At the DD-PBE0 level, rhombohedral BFO (-1.5% [0001] uniaxial strain) shows a calculated min. direct gap of 2.005 eV and a maximum site-projected spin moment of 3.879 μ_B. Experimentally, unstrained BiFeO3 (rhombohedrally distorted perovskite, R3c) has an ordered moment of 4.11 μB (single crystal, for Fe).